| Crystal | Symmetry | System | Method | Remark | Average volume per atom [Å^3/atom] | lab value |
|---|---|---|---|---|---|---|
| Y2AlSi2 | Immm | +4.5% uniaxial strain along [010] | PBEsol | - | 20 | unstrained Y2AlSi2 (Immm): volume 20.17 Å³/atom (diffraction) |
| O₅Ta₂ | Cmmm, no. 65 | pressurized to 2.5 GPa | PET-MAD-S 1.6 (machine-learned potential) | - | 14 | O5Ta2 (Pmmm) at ambient pressure: volume 12.73 Å³/atom (diffraction) |
| TiSiC2 | R3m | -1% biaxial strain in the (0001) plane | optB88-vdW | - | 12 | - |
| MgZn3O4 | P3m1 | - | SevenNet-0+D3(BJ) (machine-learned potential) | - | 12 | - |
| Ho2Mn4Tl5 | P21/m | - | PBE | - | 22 | - |
| As₂HfP₂Zr | Pm, no. 6 | +1.2% uniaxial deformation along [100] | PBE | - | 18 | - |
| C₃N₃Nb₂Ta₄ | P6̄2m, no. 189 | - | PBE+rVV10L | - | 11 | - |
| LaO₈Si₂Ta | I4̄m2, no. 119 | pressurized to 7.5 GPa | PBE | - | 12 | - |
| Hf₉MnPRe₃ | P6₃/mmc, no. 194 | - | PBE | - | 19 | - |
| Ag | Fm-3m | +1.5% uniaxial strain along [110] | PBEsol | - | 17 | unstrained Ag (Fm-3m): volume 17.05 Å³/atom (293 K, diffraction) |
| α-GeTe | - | - | LDA | - | 25 | GeTe (Fm-3m): volume 26.81 Å³/atom (diffraction) |
| C₂GeSi | P6̄m2, no. 187 | pressurized to 4 GPa | PBE+D3(BJ) | - | 14 | - |
| Mn5C2 | C2/c | +1.5% biaxial strain in the (001) plane | PBEsol | - | 9 | unstrained Mn5C2 (C2/c): volume 9.66 Å³/atom (298 K, diffraction) |
| MgNi₃O₁₂V₄ | C2/m, no. 12 | - | PBE+U | - | 10 | - |
| CoFeGa₄O₈ | F4̄3m, no. 216 | pressurized to 9 GPa | PBEsol | - | 10 | - |
| BaO₆PbTi₂ | Cm, no. 8 | - | PBEsol | doubtful: it relaxed to a cell whose proportions differ from the given one's by over 8% | 13 | - |
| La₂O₉V₂ | C2/m, no. 12 | pressurized to 2.5 GPa | PBE | - | 13 | - |
| ferroelectric orthorhombic HfO₂ | - | +0.8% uniaxial deformation along [100] | PBEsol | - | 11 | unstrained HfO2 (P21/c): volume 11.53 Å³/atom (diffraction) |
| Ge₂O₈SiSn | C2/m, no. 12 | (001) plane strained biaxially by -1% | PBEsol | - | 10 | - |
| Mn₅Si₃ | P6₃/mcm, no. 193 | - | r2SCAN | - | 11 | volume 12.38 Å³/atom (diffraction) |
| La3Ir8Ag | R3m | +0.75% biaxial strain in the (0001) plane | PET-MAD-S 1.6 (machine-learned potential) | - | 19 | - |
| GeN₂Zn | Ima2, no. 46 | - | r2SCAN | - | 13 | GeN2Zn (Pna21): volume 11.40 Å³/atom (diffraction) |
| w-BN | - | (0001) plane strained biaxially by +3% | r2SCAN | - | 6 | unstrained BN (F-43m): volume 5.91 Å³/atom (diffraction) |
| CuOTeV | P4/nmm, no. 129 | (001) plane strained biaxially by +0.5% | PBEsol | - | 15 | - |
| Be₃O₄Zn | I4̄2m, no. 121 | - | PET-MAD-S 1.6 (machine-learned potential) | - | 8 | - |
| GeNi₂Si | P2₁, no. 4 | - | r2SCAN | - | 12 | - |
| rock-salt CHf | - | - | PBEsol | - | 12 | - |
| YF3 | Pnma | - | PET-OMAD-S (machine-learned potential) | doubtful: it relaxed to a cell whose proportions differ from the given one's by over 8% | 12 | volume 11.96 Å³/atom (diffraction) |
| AlAs₄GaIn₂ | Pm, no. 6 | - | PET-OMat-S (machine-learned potential) | - | 26 | - |
| YAlO3 | R3m | - | SevenNet-0 (machine-learned potential) | - | 12 | YAlO3 (P63/mmc): volume 12.34 Å³/atom (diffraction) |
| In4AlBAs6 | C222 | - | PBE | - | 25 | - |
| Pb2SnSe2Te | P3m1 | at 1.5 GPa | PBE | - | 30 | - |